Bi2Te3 (R-3m): theory against experiment

C44
- calculated, GFN1-xTB (tight binding): 33.85 GPa
- calculated, PET-MAD-S 1.6+D3(BJ) (machine-learned potential): 18.88 GPa
- calculated, PBE+D3(BJ): 35.27 GPa
- calculated, PET-OMat-S+D3(BJ) (machine-learned potential): 26.49 GPa
- calculated, SevenNet-l3i5+D3(BJ) (machine-learned potential): 24.57 GPa
- calculated, r²SCAN+D4: 17.65 GPa
- calculated, revPBE+D3(BJ): 41.19 GPa
- calculated, DFT (LDA): 39.47 GPa
- calculated, MACE-MPA-0+D3(BJ) (machine-learned potential): 25.58 GPa
- expt.: 25 GPa (Brillouin scattering near the c axis)
- expt.: 27.38 GPa (single crystal, 300 K, sound velocity)
- expt.: 27.4 GPa (at room temperature, on a single crystal)

Formation energy
- calculated, vdW-DF-C09: -0.237 eV/atom
- calculated, PBE+D3: -0.241 eV/atom
- calculated, SevenNet-0+D3(BJ) (machine-learned potential): -0.252 eV/atom
- calculated, PBE+D4: -0.233 eV/atom
- calculated, DFT-PBE: -0.24 eV/atom
- calculated, DFT (LDA): -0.207 eV/atom
- calculated, r²SCAN+rVV10: -0.243 eV/atom
- calculated, DFT-r2SCAN: 0.037 eV/atom
- calculated, PET-MAD-S 1.6+D3(BJ) (machine-learned potential): -0.291 eV/atom
- calculated, DFT-PBEsol: -0.222 eV/atom
- calculated, PET-OMat-S+D3(BJ) (machine-learned potential): -0.224 eV/atom
- calculated, MACE-MPA-0+D3(BJ) (machine-learned potential): -0.254 eV/atom
- calculated, r²SCAN+D4: -0.275 eV/atom
- calculated, HSE06+D3: -0.258 eV/atom
- expt.: -79.21 kJ/mol, or -0.1642 eV/atom (formation enthalpy, powder, 298 K, EMF of concentration cells)
- expt.: -79 kJ/mol, or -0.164 eV/atom (formation enthalpy, trigonal)
- expt.: -77.4 kJ/mol, or -0.16 eV/atom (formation enthalpy, 298 K)

C11
- calculated, DFT (LDA): 85.49 GPa
- calculated, SevenNet-l3i5+D3(BJ) (machine-learned potential): 61.03 GPa
- calculated, revPBE+D3(BJ): 83.83 GPa
- calculated, PET-MAD-S 1.6+D3(BJ) (machine-learned potential): 56.44 GPa
- calculated, PBE+D3(BJ): 75.12 GPa
- calculated, MACE-MPA-0+D3(BJ) (machine-learned potential): 68.95 GPa
- calculated, r²SCAN+D4: 68.66 GPa
- calculated, PET-OMat-S+D3(BJ) (machine-learned potential): 66.79 GPa
- calculated, GFN1-xTB (tight binding): 90.39 GPa
- expt.: 68.47 GPa (single crystal, 300 K, sound velocity)
- expt.: 68.5 GPa (280 K, ultrasound)

C13
- calculated, SevenNet-l3i5+D3(BJ) (machine-learned potential): 28.43 GPa
- calculated, r²SCAN+D4: 16.92 GPa
- calculated, GFN1-xTB (tight binding): 58.46 GPa
- calculated, revPBE+D3(BJ): 29.2 GPa
- calculated, PBE+D3(BJ): 27.64 GPa
- calculated, PET-MAD-S 1.6+D3(BJ) (machine-learned potential): 19.09 GPa
- calculated, PET-OMat-S+D3(BJ) (machine-learned potential): 33.79 GPa
- calculated, MACE-MPA-0+D3(BJ) (machine-learned potential): 30.84 GPa
- calculated, DFT (LDA): 33.15 GPa
- expt.: 27 GPa (280 K, ultrasound)

Direct gap
- calculated, GW (G0W0 from PBE): 0.47 eV
- calculated, DFT-r2SCAN: 0.46 eV
- calculated, RPBE+D3: 0.36 eV
- calculated, r²SCAN+rVV10: 0.46 eV
- calculated, GW (G0W0 from PBEsol): 0.46 eV
- calculated, DFT-HSE06: 0.56 eV
- calculated, DFT-PBE: 0.26 eV
- calculated, mBJ: 0.53 eV
- calculated, r²SCAN+D4: 0.47 eV
- calculated, PBEsol0: 1.07 eV
- calculated, TPSS: 0.29 eV
- calculated, PBE0: 1.06 eV
- calculated, DFT-PBEsol: 0.20 eV
- calculated, r²SCAN+D3(BJ): 0.46 eV
- expt.: 0.18 eV (smallest direct gap)

C33
- calculated, PBE+D3(BJ): 50.48 GPa
- calculated, GFN1-xTB (tight binding): 80.08 GPa
- calculated, MACE-MPA-0+D3(BJ) (machine-learned potential): 52.44 GPa
- calculated, DFT (LDA): 56.52 GPa
- calculated, PET-MAD-S 1.6+D3(BJ) (machine-learned potential): 36.05 GPa
- calculated, SevenNet-l3i5+D3(BJ) (machine-learned potential): 45.16 GPa
- calculated, r²SCAN+D4: 29.2 GPa
- calculated, revPBE+D3(BJ): 54.12 GPa
- calculated, PET-OMat-S+D3(BJ) (machine-learned potential): 54.11 GPa
- expt.: 52 GPa (Brillouin scattering near the c axis)
- expt.: 47.68 GPa (single crystal, 300 K)